Simulation summary

hexagonal NbMoRu$_{2}$Co$_{2}$ (space group P-6m2, hexagonal), superlattice, 1/1 stacking by LAK => E$_{form}$ 0.1 eV atom⁻¹
monoclinic Pb$_{3}$SSeSn$_{3}$Te$_{4}$ (space group Pm), 1 + 1 superlattice by hybrid DFT (HSE06) => computed electronic band gap 0.4 eV
trigonal Zr$_{4}$S$_{5}$Se$_{2}$Te (space group P3m1, trigonal) by rev-vdW-DF2 => E$_{form}$ -1.5 eV atom⁻¹
cubic ZrTiIr$_{6}$ (space group Fm-3m, cubic), superlattice, 1/1 stacking by revTPSS => density of states within about 0.4 eV of the Fermi energy 0.737 states/eV per atom
orthorhombic Ta$_{2}$Mo$_{3}$W$_{3}$ (space group Pmmm, orthorhombic), superlattice, 1/1 stacking by hybrid DFT (HSE06) => density of states within about 0.4 eV of the Fermi energy 0.346 states/eV per atom
orthorhombic Li$_{2}$MnBr$_{2}$Cl$_{2}$ (space group Cmmm, orthorhombic), superlattice, 1/1 stacking by WC => cell volume per atom 21 Å^3/atom
tetragonal BaFeCoP$_{2}$ (space group I-4m2, tetragonal) by DFT (PBEsol) => computed electronic band gap 0.0 eV
Sr2CeZrN4 (space group P2/c), 2 + 2 superlattice by SCAN+rVV10 => computed electronic band gap 1.0 eV
orthorhombic IrGe (space group Pnma, orthorhombic) by optB88-vdW => computed electronic band gap 0.0 eV; vs experimental value: band gap 0 eV (a metal, no gap)
MnVFeSi (space group Pmm2), 4 + 4 superlattice by SevenNet-0 (machine-learned potential) => E$_{form}$ -0.4 eV atom⁻¹
TiNbIr2SiGe (space group P-6m2), 2 + 2 superlattice by PET-OMat-S (machine-learned potential) (remark: doubtful: the cell's symmetry or starting geometry may have kept it from a lower structure) => E$_{form}$ -0.7 eV atom⁻¹
monoclinic HfLi$_{2}$Au$_{2}$Hg (space group Cm, monoclinic) by PET-MAD-S 1.6 (machine-learned potential) => cell volume per atom 18 Å^3/atom
monoclinic BaSrIn$_{2}$Sn$_{2}$H$_{2}$ (space group Pc, monoclinic), superlattice, 2/2 stacking by TASK => electron band mass 0.06 m0
orthorhombic InAl$_{2}$PSb$_{2}$ (space group Imm2, orthorhombic) by DFT (r2SCAN) => lattice parameter a 4.311 angstrom, unit-cell edge length b 12.80 angstrom, c 6.072 angstrom, density ρ 4.393 g/cm^3, mean nearest-neighbour (NN) spacing 2.505 angstrom, mean interatomic distance between indium and its 4 nearest neighbouring atoms 2.713 angstrom
BaAg2Pd (space group Cmcm) by DFT (PBEsol) => E$_{form}$ -0.3 eV atom⁻¹
tetragonal CaLaTeSe (space group P4mm, tetragonal), superlattice, 2/2 stacking by DFT (PBEsol) => cell volume per atom 29 Å^3/atom